At the revPBE level, the (111) facet of L12 TiZn3 (thickness t = 11.1 Å) shows a surface formation energy of 1.55 J m⁻².
According to PBE0@PBE, the (010) facet of orthorhombic CaH2 (thickness t = 7.1 Å) (remark: doubtful: the step to a band edge, which was taken from another method's bands, may not hold here) has a conduction band minimum below the vacuum level of 0.71 eV.
At the GGA-PBE level, Cs2O (R-3m) shows a unit cell dimension a of 4.264 Å and a length of lattice vector c of 22.42 Å. In experiments on it, a = 4.256, c = 18.99 Å (X-ray powder diffraction).
According to LDA, a neutral Ga vacancy (next to 2 S and 2 Te) in Ga2Te2S (Cc) (40-atom cell) (remark: doubtful: the moment doesn't fit the electron count, so bands are partly filled on this k-mesh) has a theoretical maximum bandgap in the neighbourhood of the Fermi energy of 0.414 eV and a theoretical E_gap (HOMO-LUMO) of 0.000 eV.
At the GGA-PBEsol level, a film with its surfaces parallel to the (11-20) planes of CoAg (approx. thickness 8 Å, Pd instead of the outermost Ag) shows a N(E) within ~0.2 eV of EF of 1.121 states/eV per atom, a spin polarization near the Fermi level of -77.46 % and a maximum site-projected spin moment of 1.924 μ_B.
According to r²SCAN+SOC, the (001) surface of InTe (Fm-3m) (15.7 Å film) has a workfunction of 4.43 eV.
According to LDA, a 2D slab of Sb2STe2 (R3m) (thickness 1 layer) (remark: doubtful: it includes the strain energy of another functional's geometry) has a ΔEf of -0.09 eV atom⁻¹.
At the LDA level, the (010) facet of ZrTiSi4 (Amm2) (thickness t = 5.4 Å) shows a workfunction of 4.34 eV.
At the PET-OMat-S (machine-learned potential) level, RuCoCu2 (P3m1) (remark: without LO-TO splitting) shows a highest phonon wavenumber at q = 0 (without LO–TO splitting) of 270 cm⁻¹.
According to PET-OMat-S (machine-learned potential), MoB4 (Immm) has a ΔEf of -0.13 eV atom⁻¹.
At the GGA-PBEsol level, a neutral interstitial carbon atom (C_i) in CsO2 (I4/mmm) (24-atom supercell at -2% (001) epitaxial strain) shows a largest displacement of a host atom of 1.990 Å.
At the AM05 level, substitutional nitrogen on the oxygen site (N_O) (site 3 of 4) in LaScSi2O7 (C2) (dopant: N, 14.3%) shows a net spin magnetization integrated over the cell of 1 μ_B and a maximum site-projected spin moment of 0.505 μ_B.
According to PET-OMAD-S (machine-learned potential), ZrBe (C2/m) (remark: doubtful: the cell and its end members may not have kept one structure) has a mixing energy relative to Be and Zr in the P63/mmc structure of 27.61 meV/atom.
At the rSCAN level, the (110) facet of tiemannite (HgSe) (thickness t = 4.3 Å) shows a VBM depth below vacuum of 5.63 eV. Measurements on HgSe (F-43m) find an ionisation energy of 5.8 eV (photoelectric threshold).
According to LDA, the (11-20) surface of Li4NCl (R-3m) (7.2 Å film) has a conduction band minimum below the vacuum level of 2.29 eV.
According to MACE-MPA-0 (machine-learned potential), a neutral vacancy on the antimony sublattice (V_Sb) in Al2AsSb (P3m1) (36-atom simulation cell, with respect to the elemental phases) has a defect formation enthalpy ΔHf of 2.48 eV.